[MACE-MPA-0+D3(BJ) (machine-learned potential)] Al1 Ga2 N3 (P3m1, trigonal), ε_biax = +3% in the (0001) plane: cell volume per atom = 11.6 A^3/atom
[DFT-LDA] rock-salt MgSe: cell volume per atom = 19.6 A^3/atom
[GGA-PBE] tetragonal MgF2, pressure: 4 GPa: cell volume per atom = 11.2 A^3/atom [lab value: MgF2 (P42/mnm) at ambient pressure: volume = 10.88 Å³/atom (diffraction)]
[DFT-LDA] L10 PtZn, pressure: 2.5 GPa: cell volume per atom = 13.4 A^3/atom [lab value: PtZn (P4/mmm) at ambient pressure: volume = 14.40 Å³/atom (diffraction)]